KRbCd2Ir2Cl12 [C2]
functional: r2SCANh
calculated band gap: 3.5 eV

tiemannite (HgSe), strained +3% in shear between [001] and [110]
functional: WC
calculated band gap: 0.0 eV
lab value: unstrained HgSe (F-43m): band gap = 0.0 eV (zero-gap material)

4H-SnS2 [P63mc], at 6 GPa
functional: HSE06+D3(BJ)
calculated band gap: 1.6 eV
lab value: SnS2 (4-layer polytype, P63mc) at ambient pressure: band gap = 2.22 eV (optical absorption)

Al2CaTe4 [I422, no. 97], under biaxial strain of +3% in the (110) plane
functional: HSE06
calculated band gap: 2.0 eV

Ca2N2S [C2/c, no. 15], at 2 gigapascals
functional: r²SCAN
calculated band gap: 0.0 eV

A15 V3Ge, ε_[110] = +1%, uniaxial
functional: PBEsol
calculated band gap: 0.0 eV
lab value: unstrained V3Ge (A15, Pm-3n): band gap = 0 eV (a metal, no gap)

Ru2CuAl6 [C2/m], C2/m order
functional: optB88-vdW
calculated band gap: 0.0 eV

Zr3TiS4Se4 [P3m1, no. 156], ε_[1-100] = +1%, uniaxial
functional: HSEsol
calculated band gap: 0.9 eV

PbSnCdSe3 [I4mm]
functional: HSE06
calculated band gap: 0.0 eV

Sc4C2SbAs [P-6m2, no. 187]
functional: LDA
calculated band gap: 0.0 eV

Ba2SiO2S2 [P21/m, no. 11]
functional: GW (G0W0 from r2SCAN)
calculated band gap: 5.2 eV

Tl5Cu [P4/mmm, no. 123], with the lattice vectors of CuIn5
functional: PBEsol
calculated band gap: 0.0 eV

Al2SeS [R3m, no. 160]
functional: HSE06@PBE
calculated band gap: 2.1 eV

InAlCu4S6 [Cm, no. 8]
functional: r2SCAN+SOC
calculated band gap: 0.0 eV

PbSnSeTe [P3m1]
functional: LDA
calculated band gap: 0.0 eV

V3S5Se [P3m1]
functional: r2SCAN+rVV10
calculated band gap: 0.0 eV

Ta [Pm-3n, no. 223]
functional: PBEsol+SOC
calculated band gap: 0.0 eV
lab value: Ta (Im-3m): band gap = 0 eV (a metal, no gap)

C2H6S6 [P21/c, no. 14]
functional: LDA
calculated band gap: 0.7 eV

chalcopyrite AlCuS2 [I-42d, no. 122], under biaxial strain of -0.5% in the (001) plane
functional: WC
calculated band gap: 2.1 eV
lab value: unstrained AlCuS2 (I-42d): band gap = 3.5 eV (optical absorption and thermoreflectance)

EuSe2 [P4/nmm, no. 129], with the lattice vectors of LaSe2
functional: r²SCAN
calculated band gap: 0.0 eV

ZnCu2Ag6 [Fmmm, no. 69]
functional: HSE06
calculated band gap: 0.0 eV

Mo3WNb3 [Fmm2, no. 42], uniaxially strained by -2.25% along [010], zero transverse strain
functional: PBEsol
calculated band gap: 0.0 eV

Tl2WMoO8 [Cmmm, no. 65]
functional: rMS-RPBEl
calculated band gap: 0.0 eV

SnSSe [Ima2, no. 46], ordering with Ima2 symmetry, 57% of pairs unlike
functional: HSE06+D3(BJ)
calculated band gap: 2.7 eV
lab value: SnSSe (alloy, P-3m1): band gap = 1.59 eV (nanostructure, diffuse reflectance)

CdUSr2O6 [Fm-3m, no. 225]
functional: r²SCAN
calculated band gap: 2.0 eV

YCa2Te3 [P-3m1, no. 164]
functional: r2SCAN+D3(BJ)-ATM
calculated band gap: 0.0 eV

CCl4 [C2/c, no. 15], at 8 gigapascals
functional: rVV10
calculated band gap: 3.6 eV

Ti2CaBaO6 [P4/mmm, no. 123]
functional: GW (G0W0 from HSE06)
calculated band gap: 3.6 eV

WGe2 [P6222, no. 180]
functional: HSE06
calculated band gap: 0.0 eV

rock-salt InSb [Fm-3m, no. 225]
functional: HSE06
calculated band gap: 0.0 eV
lab value: InSb (zinc blende, F-43m): band gap = 0.24 eV

TeSe3O [P1, no. 1], ε_[010] = +3%, uniaxial
functional: mTASK
calculated band gap: 1.8 eV

Co8Pt [I4/mmm], on the lattice of Co8Ni
functional: HSE06
calculated band gap: 0.0 eV